DFT results

- Mg4SSeTe2 (Cm): DFT (PBEsol) mean atomic volume 28.5 Å^3/atom
- Ga3InTe4 (P3m1, no. 156), +3% biaxial strain in the (0001) plane: PBE+D3(BJ) mean atomic volume 32.1 Å^3/atom
- Heusler SnFe2Ti (Fm-3m, no. 225), -1% biaxial strain in the (001) plane: DFT (PBEsol) mean atomic volume 13.1 Å^3/atom; vs experimental value: unstrained SnFe2Ti (Fm-3m): volume = 14.01 Å³/atom (diffraction)
- AlCuAg (P3m1, no. 156), -2.4% uniaxial strain along [0001]: DFT (PBEsol) mean atomic volume 14.5 Å^3/atom